Within SOGGA11, GaAl5NP3As2 (space group Pm, monoclinic) is found to have a volume of 19.1 Å3/atom.
CoPSe (space group P2_1/c, monoclinic) ((100) biaxial strain, ε = +2.4%) was studied in PET-OMat-S (machine-learned potential), where its volume equals 15.6 Å3/atom.
Within r2SCAN+rVV10, IrMnO4 (space group P2/m, monoclinic) ((100) biaxial strain, ε = +2%) (remark: doubtful) is found to have a volume of 11.2 Å3/atom.
SbTe (space group P-3m1) was studied in rev-vdW-DF2, where its volume equals 32.4 Å3/atom.
AlIn6Sb7 (space group R3m, rhombohedral) was studied in GGA-PBEsol, where its volume equals 33.9 Å3/atom.
Within HSE, RhLa3Te2 (space group I4/mmm, tetragonal) is found to have a volume of 32.0 Å3/atom.
PbCdSn2Te4 (space group I4/mmm) was studied in r2SCANh, where its volume equals 31.6 Å3/atom.
Within PET-OMat-S (machine-learned potential), NiCr8 (space group I4/mmm, tetragonal) is found to have a volume of 11.5 Å3/atom.
Within HSE, Li3CuCl6 (space group R3) is found to have a volume of 19.2 Å3/atom.
Cu2C3S3 (space group P-1, triclinic) (at p = 12 GPa) was studied in r²SCAN, where its volume equals 12.0 Å3/atom.
Li7Al (space group P-1) was studied in HSE, where its volume equals 18.3 Å3/atom.
Within r2SCAN+D3(BJ), C2N2O6S2 (space group C2/c) (at 1.5 GPa) is found to have a volume of 11.8 Å3/atom.
Within GFN1-xTB (tight binding), Si4GeSn3 (space group P3m1, trigonal) ((0001) biaxial strain, ε = -1.6%) is found to have a volume of 25.6 Å3/atom.
Within GGA-PBEsol, Tl3Er (space group Pm-3m, cubic) (remark: not the ground state) is found to have a volume of 25.9 Å3/atom. When it is measured, the volume is 25.32 Å³/atom (diffraction).
Within GGA-PBEsol, In5Pd (space group P4/mmm, tetragonal) (+1.5% uniaxial deformation along [110]) is found to have a volume of 24.8 Å3/atom.
BaIn4Bi2 (space group C2/m) was studied in GGA-PBEsol, where its volume equals 30.0 Å3/atom.
Cu2ZnGeTe4 (space group Fmm2) was studied in GGA-PBEsol, where its volume equals 26.6 Å3/atom.
Within PET-OMAD-S (machine-learned potential), Nb2O5 (space group C2/m, monoclinic) (remark: doubtful: a label or description may not fit the structure that was computed) is found to have a volume of 17.9 Å3/atom. Measurements on Nb2O5 (C2/c) find a volume of 11.91 Å³/atom (diffraction).
Pd2Cu7Sn3 (space group Imm2) was studied in r2SCAN+rVV10, where its volume equals 14.3 Å3/atom.
Within r²SCAN, HgCdSSe (space group P3m1, trigonal) ((0001) biaxial strain, ε = -1.6%) is found to have a volume of 27.0 Å3/atom.
Within SevenNet-0 (machine-learned potential), Sc6IrCo5 (space group Cmmm) (+1.5% uniaxial strain along [001]) is found to have a volume of 15.6 Å3/atom.
AlLiCu4 (space group C2/m, monoclinic) (+2% uniaxial deformation along [001]) was studied in HISS (remark: doubtful: it relaxed to a cell whose proportions differ from the given one's by over 8%), where its volume equals 12.6 Å3/atom.
Within rev-vdW-DF2, GeH4 (space group I-43m, cubic) (remark: doubtful: two programs disagree under rev-vdW-DF2) is found to have a volume of 15.1 Å3/atom.
Within rev-vdW-DF2, TiSe2 (space group R3m, rhombohedral) (at p = 0.5 GPa) is found to have a volume of 21.5 Å3/atom. In experiments on TiSe2 (P-3m1) at ambient pressure, the volume is 21.60 Å³/atom (diffraction).
Ga3Sr4Si (space group Pmm2, orthorhombic) was studied in PET-MAD-S 1.6 (machine-learned potential), where its volume equals 30.2 Å3/atom.
Within r²SCAN, AuFe4GeC2 (space group P-6m2, hexagonal) is found to have a volume of 11.0 Å3/atom.
Within r²SCAN, SnTi3N (space group Cmcm, orthorhombic) is found to have a volume of 14.9 Å3/atom.
Within MS-PBEl, Pt2Mo (space group Immm, orthorhombic) ((010) biaxial strain, ε = -2%) is found to have a volume of 14.5 Å3/atom. In experiments on unstrained Pt2Mo (Immm), the volume is 15.06 Å³/atom (diffraction).
Within MEAM (force field), FeMn (space group C2/m, monoclinic) is found to have a volume of 12.1 Å3/atom.
CdBe2HgTe4 (space group I-42m) was studied in HSE, where its volume equals 28.3 Å3/atom.
Ru2GeSi (space group P2_1, monoclinic) ((010) biaxial strain, ε = +1.2%) was studied in GGA-PBEsol, where its volume equals 13.7 Å3/atom.
CSe2 (space group Pa-3, cubic) was studied in SCAN+rVV10, where its volume equals 29.3 Å3/atom.